MgSc3B8 in P6/mmm was studied in DFT (LDA) (remark: doubtful: it includes the strain energy of another functional's geometry), where its energy of formation equals -0.7 eV per atom.

Within PET-MAD-S 1.6+D3(BJ) (machine-learned potential), half-Heusler HfPtGe in F-43m is found to have an energy of formation of -1.1 eV per atom.

CaGaC in P4/nmm, tetragonal was studied in DFT-PBEsol, where its energy of formation equals 0.3 eV per atom.

Within DFT-r2SCAN, VMoC in R3m, rhombohedral (remark: doubtful: it includes the strain energy of another functional's geometry) is found to have an energy of formation of -0.3 eV per atom.

Within PET-MAD-S 1.6 (machine-learned potential), HfTaC in P3m1 is found to have an energy of formation of -0.8 eV per atom.

Within DFT (LDA), YAlN2 in P3m1, trigonal is found to have an energy of formation of -1.5 eV per atom.

Within PW91, HfTaC2 in P4/mmm, tetragonal (1 + 1 superlattice) is found to have an energy of formation of -0.9 eV per atom.

Mo2CSi in P-6m2, hexagonal was studied in PET-OMAD-S (machine-learned potential), where its energy of formation equals -0.2 eV per atom.

NbRuRhGa in P4mm, tetragonal was studied in r2SCAN+D3(BJ), where its energy of formation equals -0.5 eV per atom.

Within DFT (LDA), thallium bismuth ditelluride in R-3m, rhombohedral is found to have an energy of formation of -0.3 eV per atom.

Within DFT-r2SCAN, NbZrRuC in P-6m2, hexagonal is found to have an energy of formation of -0.5 eV per atom.

Within DFT-PBE, WTaSi in Ima2, orthorhombic is found to have an energy of formation of -0.3 eV per atom.

Within MACE-MPA-0 (machine-learned potential), TiIrAl in I4mm is found to have an energy of formation of -0.8 eV per atom.

TaMo3N4 in P-6m2, hexagonal was studied in DFT-PBEsol, where its energy of formation equals -0.8 eV per atom.

Pt2Al3 in P-3m1, trigonal was studied in DFT-PBE, where its energy of formation equals -1.0 eV per atom. In the lab, Pt2Al3 (P-3m1) shows a formation enthalpy of -475 kJ/mol (quoted from the de Boer and Pretorius compilations).

Ni2AgSn in Fm-3m, cubic was studied in DFT-PBE (remark: doubtful: it includes the strain energy of another functional's geometry), where its energy of formation equals 0.0 eV per atom.

Hf3VN4 in P4/mmm was studied in DFT-PBEsol, where its energy of formation equals -1.7 eV per atom.

Within DFT-r2SCAN, W2RuPt in Pmm2 is found to have an energy of formation of -0.1 eV per atom.

PtCu2Al in Fm-3m, cubic was studied in DFT-PBEsol, where its energy of formation equals -0.4 eV per atom.

Within DFT (LDA), Pt2Ga3 in P-3m1, trigonal (remark: doubtful: it includes the strain energy of another functional's geometry) is found to have an energy of formation of -0.6 eV per atom.

Within PET-OMAD-S (machine-learned potential), Zr3ScN4 in Pm-3m, cubic is found to have an energy of formation of -2.0 eV per atom.

Within DFT-PBEsol, TiHfC2 in P4/mmm, tetragonal is found to have an energy of formation of -0.9 eV per atom.

W2IrPt in Pmm2, orthorhombic was studied in SevenNet-l3i5 (machine-learned potential), where its energy of formation equals -0.3 eV per atom.

Within PBE+SOC, SrLi in Pm-3m, cubic is found to have an energy of formation of -0.1 eV per atom.